First-principles data

Task: estimate the DFT (r2SCAN) result for cubic In$_2$MnZnF$_6$ in Fm-3m (+2% biaxial strain in (110), no Poisson relaxation).
Answer: net magnetization 0.50 μB per atom

Q: What does DFT (r2SCAN) give for tetragonal WFe$_2$Ni in I4/mmm?
A: The net magnetization is 0.88 μB per atom.

Q: What does DFT (r2SCAN) give for MnFe2Si in Fm-3m (+3.6% shear strain between [110] and [001])?
A: The net magnetization is 0.75 μB per atom.
In experiments on unstrained MnFe2Si (Fm-3m), the saturation moment per atom is 0.625 μB (isothermal magnetization at 100 K).

Task: estimate the hybrid DFT (HSE06) result for Ag2Rh3Zn in P4/mmm (on the lattice of Ag2Cu3Zn).
Answer: net magnetization 0.38 μB per atom

Task: estimate the optPBE-vdW result for cubic CmCo$_2$ in Fd-3m (using the crystal lattice of CmPt2).
Answer: net magnetization 3.03 μB per atom

Task: estimate the HSE06+D3(BJ) result for trigonal ZrVI$_6$ in P-31m (under an applied pressure of 8 GPa) (remark: not the ground state).
Answer: net magnetization 0.38 μB per atom

Task: estimate the r2SCAN+rVV10 result for trigonal Be$_3$Mn$_3$Se$_4$Te$_2$ in P3m1 (remark: not the ground state).
Answer: net magnetization 1.24 μB per atom

Q: What does DFT-PBEsol give for Co3IrPt8 in C2/m?
A: The net magnetization is 0.71 μB per atom.

Q: What does DFT-PBEsol give for MnTe in P63/mmc (remark: not the ground state)?
A: The net magnetization is 1.82 μB per atom.

Task: estimate the DFT (LDA) result for MnCo2Sn3 in Cmmm.
Answer: net magnetization 0.55 μB per atom

Task: estimate the hybrid DFT (HSE06) result for PdNi2Ga in P4/mmm (remark: doubtful: it relaxed to a cell whose proportions differ from the given one's by over 8%).
Answer: net magnetization 0.34 μB per atom

Q: What does DFT (LDA) give for rhombohedral Cu$_2$MoBr$_6$ in R-3?
A: The net magnetization is 0.22 μB per atom.